Crystal	Symmetry	observed	Theory	Result
potassium fluorotitanate (K2TiF6)	P-3m1	volume = 14.63 Å³/atom (diffraction)	DFT-LDA	volume per atom 13.2 Å³/atom
SnAl2Fe6Si3	P3m1	-	DFT (PBEsol)	total magnetic moment per atom 0.67 μB per atom